Computed values

Q: What does hybrid DFT (HSE06) give for La4 O12 Ti3 (space group R-3, no. 148) (+5.4% shear deformation between [11-20] and [1-100])?
A: The theoretical smallest direct gap is 4.379 eV.
When unstrained La4 O12 Ti3 (R-3) is measured, the band gap is 3.95 eV (powder, diffuse reflectance onset).

Q: What does WC give for B3 BeTe?
A: The theoretical smallest direct gap is 3.638 eV.
Experiment gives BeTe (F-43m) a smallest direct gap of 4.2 eV.

Task: estimate the hybrid DFT (HSE06) result for O3 Pb1 Zr1 (space group R-3, no. 148) (remark: doubtful: it relaxed to a cell whose proportions differ from the given one's by over 8%).
Answer: theoretical smallest direct gap 4.894 eV and directionally averaged hole effective mass (harmonic mean) 0.676 m0

Q: What does hybrid DFT (HSE06) give for ordered LiMg0.5Cd0.5As (space group P-4m2, no. 115)?
A: The theoretical smallest direct gap is 1.575 eV and the directionally averaged hole effective mass (harmonic mean) is 0.229 m0.

Task: estimate the hybrid DFT (HSE06) result for Ba4 Hf3 S10 (space group I4/mmm, no. 139) (+1.2% shear deformation between [100] and [001]).
Answer: theoretical smallest direct gap 1.775 eV

Q: What does HSE06@PBE give for In3Ga4AlP8 (space group Pm) (+6.75% shear strain between [100] and [010])?
A: The theoretical smallest direct gap is 1.639 eV.

Q: What does HSE12s give for CH2P4 (space group P1, no. 1)?
A: The theoretical smallest direct gap is 2.193 eV.

Task: estimate the DSH result for C5H8N4O4 (space group Cc, no. 9) (under 6 GPa pressure).
Answer: theoretical smallest direct gap 6.597 eV

Task: estimate the DD-RSH-CAM result for C4H6O (space group C2/c, no. 15).
Answer: theoretical smallest direct gap 8.182 eV

Task: estimate the r2SCANh result for Cd1 I6 K2 Sn1 (space group R3, no. 146) ((0001)-plane biaxial strain: -1%).
Answer: theoretical smallest direct gap 2.453 eV

Task: estimate the hybrid DFT (HSE06) result for K2CaHfSe4 (space group P2/m).
Answer: theoretical smallest direct gap 1.751 eV

Q: What does DFT (r2SCAN) give for Sc3GaN4 (space group P-6m2)?
A: The theoretical smallest direct gap is 1.758 eV.

Q: What does B1WC give for In5Ga3Te4Se4 (space group P3m1) (at 2 GPa)?
A: The theoretical smallest direct gap is 0.608 eV.

Q: What does DFT (r2SCAN) give for Cu1 Nb1 O3 (space group C2/m, no. 12) (uniaxially strained by +1% along [001])?
A: The theoretical smallest direct gap is 1.320 eV.
As measured, unstrained Cu1 Nb1 O3 (C2/m) has a smallest direct gap of 2.09 eV (powder, diffuse reflectance).

Task: estimate the hybrid DFT (HSE06) result for Ag2 In1 Sb1 Te4 (space group C2, no. 5).
Answer: theoretical smallest direct gap 1.471 eV

Task: estimate the DFT (r2SCAN) result for Ag2 Al1 S1 Sc1 Te3 (space group P1, no. 1).
Answer: theoretical smallest direct gap 1.841 eV

Q: What does hybrid DFT (HSE06) give for Cd3 Hg2 Te6 Zn1 (space group Cm, no. 8) ((001)-plane biaxial strain: -3%)?
A: The theoretical smallest direct gap is 0.941 eV.

Task: estimate the DD-PBE0 result for 4H-ZnS (space group P63mc) (+1% biaxial strain in the (11-20) plane).
Answer: theoretical smallest direct gap 3.188 eV and median photon energy of the optical transitions 7.393 eV
Experimentally, unstrained ZnS (4H, P63mc) has a band gap of 3.85 eV.

Task: estimate the r2SCAN+D3(BJ) result for F3 P1 (space group P63, no. 173) (under 3 GPa pressure).
Answer: theoretical smallest direct gap 6.467 eV

Q: What does hybrid DFT (HSE06) give for ordered Ga0.5Al0.5Se (space group I4/mcm, no. 140) ((001)-plane biaxial strain: +0.5%)?
A: The theoretical smallest direct gap is 0.714 eV, the energy difference ΔE with respect to the unstrained lattice is 0.199 meV/atom and the average in-plane stress (tensile positive) is 0.304 GPa.

Task: estimate the r2SCANh result for Mg1 P2 Pb1 (space group I-42d, no. 122).
Answer: theoretical smallest direct gap 1.229 eV and median photon energy of the optical transitions 3.851 eV

Q: What does hybrid DFT (HSE06) give for Ca2NbN3 (space group C2/c) (-3% biaxial strain in the (010) plane, other dimensions held)?
A: The theoretical smallest direct gap is 3.403 eV.

Task: estimate the HSE12s result for C2Sb2O6S2 (space group C2/c) (at 6 GPa).
Answer: theoretical smallest direct gap 2.439 eV

Q: What does DD-RSH-CAM give for Br1 I6 Na1 (space group R-3m, no. 166)?
A: The theoretical smallest direct gap is 2.556 eV.